Computed values

At the rev-vdW-DF2 level, Br2HfS2 (space group C2/m) shows an average volume per atom of 26.0 Å^3/atom.

At the MEAM (force field) level, Cu3Pt (space group I4/mmm) shows an average volume per atom of 12.7 Å^3/atom.

At the rVV10 level, Br3Cd2ClO4Pb4 (space group P1) shows an average volume per atom of 23.4 Å^3/atom.

At the MACE-MPA-0 (machine-learned potential) level, CdCu2Nd2 (space group Cmmm) shows an average volume per atom of 23.3 Å^3/atom.

According to DFT-r2SCAN, Tl8Ga (space group C2/m) has an average volume per atom of 28.9 Å^3/atom.

At the rVV10 level, LaFAt2 (space group R3m) shows an average volume per atom of 33.2 Å^3/atom.

At the PET-OMat-S (machine-learned potential) level, Sc2FeRu3C2P2 (space group Cm) shows an average volume per atom of 13.4 Å^3/atom.

At the PET-MAD-S 1.6 (machine-learned potential) level, BiS18Sb3Si6 (space group P3) shows an average volume per atom of 26.9 Å^3/atom.

At the DFT-r2SCAN level, AgInSeTe (space group I2_12_12_1) shows an average volume per atom of 31.0 Å^3/atom.

At the r2SCAN+D3(BJ)-ATM level, Zr3TaN2 (space group Cmcm) shows an average volume per atom of 15.2 Å^3/atom.

At the PET-MAD-S 1.6+D3(BJ) (machine-learned potential) level, chalcopyrite AgInSe2 (space group I-42d) shows an average volume per atom of 27.5 Å^3/atom. Experiment gives AgInSe2 (I-42d) a volume of 27.00 Å³/atom (diffraction).

According to r2SCAN+D3(BJ), HfN5NbZr3 (space group I4mm) has an average volume per atom of 11.6 Å^3/atom.

According to DFT-PBEsol, CaGe4In2Ir4 (space group I-42m) has an average volume per atom of 18.8 Å^3/atom.

According to DFT-r2SCAN, ordered Rb0.5K0.5Au (space group Amm2) has an average volume per atom of 34.3 Å^3/atom.

At the DFT-HSE06 level, Lu5Ni2Ru4Y (space group I4/mmm) shows an average volume per atom of 18.4 Å^3/atom.

According to DFT-PBEsol, BrCl3Cs4I4Sn2 (space group C2/m) has an average volume per atom of 42.1 Å^3/atom.